Compound  Symmetry  System  measured  Functional  Remark  Static dielectric constant
C2SbTa  R3m, rhombohedral  -  -  PBE+D3(BJ)  -  14.9
chalcopyrite AgGaS2  -  started as Cc  static permittivity 8.41 (average over crystal directions)  DFT (PBE)  doubtful  10.5